First-principles data

Ga<sub>2</sub>NAs in R3m, no. 160 / DFT (PBEsol) / formation energy from the elements: -0.10 eV per atom
fcc Zn / DFT (PBEsol) / volume per atom: 14.1 Å^3/atom; vs expt.: Zn (P63/mmc): volume 15.21 Å³/atom (diffraction)
2H-Si<sub>0.5</sub>Ge<sub>0.5</sub> (11-20), film thickness: 7.8 Å, termination: H / HSE06@PBE / electron affinity: 2.84 eV
Y2In in P63/mmc, (11-20) surface, 8.0 Å film / DFT (PBE) / average DOS within approximately ±0.2 eV of the Fermi level: 1.295 states/eV per atom
PbCdF<sub>4</sub> in R-3m, no. 166 / DFT (PBE) / isotropic shear modulus μ (Hill approximation): 19.62 GPa / E<sub>Hill</sub>: 54.34 GPa / stiffness matrix element C11: 95.48 GPa / stiffness matrix element C12: 68.15 GPa
ordered Na<sub>0.5</sub>Li<sub>0.5</sub>NbO<sub>3</sub> in R3, no. 146, neutral Nb self-interstitial (Nb<sub>i</sub>), 40-atom supercell, referenced to the pure elements / MACE-MPA-0 (machine-learned potential) / formation energy E<sub>f</sub>: 1.21 eV
NbWSe<sub>4</sub> in Pmmn, no. 59 / PBE+D3(BJ) / cell parameter a: 3.352 angstrom / b lattice parameter: 12.62 angstrom / c: 5.801 angstrom / ρ<sub>calc</sub>: 8.022 g/cm^3 / average nearest-neighbor distance ⟨d<sub>NN</sub>⟩: 2.547 angstrom / mean layer spacing: 6.310 angstrom
InTeI in P2<sub>1</sub>/c, no. 14, sheet, thickness 1 layer / HSE06@PBE / computed VBM–CBM gap: 2.77 eV